{"compound": "ordered HfS0.5Se1.5", "system": "neutral vacant Hf site (VHf) (site 3 of 3) in a sheet, simulation box of 36 atoms", "method": "HSE06", "remark": "doubtful", "workfunction [eV]": 6.16}
{"compound": "Sr-Mg-Pd-Sn compound SrMgPd4Sn2", "space_group": "#166", "system": "(11-20) face, 11.3 Å slab", "method": "r2SCAN", "workfunction [eV]": 3.92}
{"compound": "ordered YPt2In0.5Al0.5", "system": "(10-10)-oriented film, t ≈ 8 Å, outermost Pt atoms replaced with Co", "method": "HISS", "remark": "doubtful", "workfunction [eV]": 3.43}
{"compound": "Pd-Au-Bi compound Pd2Au2Bi", "system": "(100)-oriented film, ~14 Å thick, indexed on the ordered crystal's axes", "method": "WC", "workfunction [eV]": 4.81}
{"compound": "TiRuFeGe (titanium ruthenium iron germanide)", "space_group": "#216", "system": "(110) face, 8.3 Å slab", "method": "LDA", "workfunction [eV]": 4.65}
{"compound": "LaFe2Si (lanthanum iron silicide)", "space_group": "#166", "system": "(11-20) face, 6.1 Å slab", "method": "r2SCAN+rVV10", "workfunction [eV]": 3.74}
{"compound": "V-Pd compound V4Pd5", "space_group": "#139", "system": "(001) face, 5.5 Å slab", "method": "r2SCAN+SOC", "workfunction [eV]": 4.42}
{"compound": "Pd-Cu-In compound Pd3CuIn2", "space_group": "#123", "system": "(101) face, 9.2 Å slab", "method": "rev-vdW-DF2", "workfunction [eV]": 4.40}
{"compound": "Mg-Rh-Sn compound Mg5Rh6Sn", "space_group": "#65", "system": "(010) face, 19.7 Å slab", "method": "HISS", "workfunction [eV]": 4.35}
{"compound": "Ru3Co2", "space_group": "P-3m1", "system": "(10-10) surface, 6.8 Å film", "method": "PBEsol", "workfunction [eV]": 4.91}
{"compound": "V2Se3 (vanadium selenide)", "space_group": "#11", "system": "(010) face, 8.2 Å slab", "method": "PBEsol", "workfunction [eV]": 4.86}
{"compound": "Nb-Ru-Cu compound NbRuCu", "space_group": "#107", "system": "(110) face, 9.1 Å slab", "method": "r2SCAN+D3(BJ)-ATM", "workfunction [eV]": 4.62}
{"compound": "Au-Sn compound Au2Sn", "space_group": "#139", "system": "(110) face, 13.1 Å slab", "method": "r2SCAN+SOC", "workfunction [eV]": 4.58}
{"compound": "Ti-Cu compound Ti5Cu", "space_group": "#65", "system": "(100) face, 8.0 Å slab", "method": "HSE12", "workfunction [eV]": 3.73}
{"compound": "Ni6Zn8Ga", "space_group": "R-3", "system": "(0001) surface, 9.7 Å film", "method": "HSE06", "workfunction [eV]": 4.02}
{"compound": "Co-Pd-Ni compound Co2Pd2Ni5", "system": "(100)-oriented film, slab thickness of about 10 Å, indexed in the ordered cell, Co atoms nearest the surface replaced with Pt", "method": "BEEF-vdW", "workfunction [eV]": 5.30}
{"compound": "Ca-Ir-Ga compound Ca2Ir2Ga", "space_group": "#71", "system": "(100) face, 8.0 Å slab", "method": "LDA", "workfunction [eV]": 3.48}
{"compound": "YRh3P (yttrium rhodium phosphide)", "space_group": "#107", "system": "(100) face, 7.9 Å slab", "method": "PBEsol", "workfunction [eV]": 4.20}
{"compound": "V-Al compound V2Al3", "system": "(100)-oriented film, slab thickness ca. 9 Å, Miller indices {310} in the underlying cubic lattice, Ga substitution at the outermost Al positions", "method": "r2SCAN", "workfunction [eV]": 3.94}
{"compound": "CaAgCuSi2 (calcium silver copper silicide)", "space_group": "#119", "system": "(100) face, 8.2 Å slab", "method": "AM05", "workfunction [eV]": 3.66}
{"compound": "Pd-Au-Sn compound PdAu3Sn6", "space_group": "#156", "system": "(11-20) face, 9.0 Å slab", "method": "PBEsol", "workfunction [eV]": 4.45}
{"compound": "CrZn4", "space_group": "I4/m", "system": "(110) surface, 8.4 Å film", "method": "HSE06", "workfunction [eV]": 3.99}
{"compound": "Hf-Pd-Cu-In compound HfPdCuIn", "space_group": "#216", "system": "(110) face, 6.8 Å slab", "method": "PBEsol", "workfunction [eV]": 4.35}
{"compound": "Nb-Mo compound Nb2Mo", "space_group": "#139", "system": "(001) face, 19.4 Å slab", "method": "MS-B86bl", "workfunction [eV]": 3.63}
{"compound": "Co-V compound CoV", "space_group": "#221", "system": "(110) face, 12.1 Å slab", "method": "PBEsol", "workfunction [eV]": 4.63}
{"compound": "SrPd2Sb2 (strontium palladium antimonide)", "system": "(100)-oriented film, t ≈ 14 Å, outermost Pd atoms replaced with Pt", "method": "HSE06", "workfunction [eV]": 4.13}
{"compound": "Mg-Ir-Zn compound Mg2Ir3Zn3", "space_group": "#38", "system": "(010) face, 17.8 Å slab", "method": "LDA", "remark": "doubtful", "workfunction [eV]": 4.62}
{"compound": "TiWP2 (titanium tungsten phosphide)", "space_group": "#164", "system": "(10-10) face, 11.0 Å slab", "method": "r2SCAN+SOC", "workfunction [eV]": 4.64}
{"compound": "Y-Sc-Cu compound Y2ScCu3", "space_group": "#123", "system": "(101) face, 6.4 Å slab", "method": "PBEsol", "workfunction [eV]": 3.49}
{"compound": "Br1 Eu2 P1", "space_group": "#166", "system": "(11-20) face, 8.4 Å slab", "method": "r2SCAN", "remark": "doubtful", "workfunction [eV]": 2.53}
{"compound": "Bi2CuO4 (bismuth copper oxide)", "space_group": "#139", "system": "(100) face, 5.9 Å slab", "method": "r2SCAN", "workfunction [eV]": 4.70, "experiment": "Bi2CuO4 (P4/ncc): work function 5.79 eV (film, UPS secondary-electron cutoff)"}
{"compound": "La3Bi2S (lanthanum bismuth sulfide)", "space_group": "#164", "system": "(11-20) face, 6.7 Å slab", "method": "PBEsol", "workfunction [eV]": 3.41}